Simulation summary

LDA run on gold cobalt sulfide AuCoS₂ in R3̄m (remark: without LO-TO splitting) finished: ω_max(Γ) = 451 cm⁻¹
PET-OMat-S+D3(BJ) (machine-learned potential) run on C₁₀H₈Br₂Fe in P2₁, at p = 3 GPa (remark: without LO-TO splitting) finished: ω_max(Γ) = 3226 cm⁻¹ [lab value: C10H8Br2Fe (P21) at ambient pressure: highest zone-centre phonon 3110 cm⁻¹ (powder, 295 K, FTIR in KBr pellet)]
PET-OMAD-S (machine-learned potential) run on Rb₂SnBr₂I₂ in I4/mmm (remark: without LO-TO splitting) finished: ω_max(Γ) = 99 cm⁻¹
PET-OMat-S (machine-learned potential) run on CrMn₂Pt intermetallic in Fm3̄m (remark: without LO-TO splitting) finished: ω_max(Γ) = 202 cm⁻¹
MACE-MPA-0 (machine-learned potential) run on Ba3TiO5 in P-43m (remark: without LO-TO splitting) finished: ω_max(Γ) = 709 cm⁻¹
GGA-PBEsol run on ZnSc2GeN4 in I-42m (remark: without LO-TO splitting) finished: ω_max(Γ) = 697 cm⁻¹
r²SCAN run on ZrScAg8 in C2/m (remark: without LO-TO splitting) finished: ω_max(Γ) = 242 cm⁻¹
HSEsol run on LiZrCoSi in F-43m (remark: without LO-TO splitting) finished: ω_max(Γ) = 496 cm⁻¹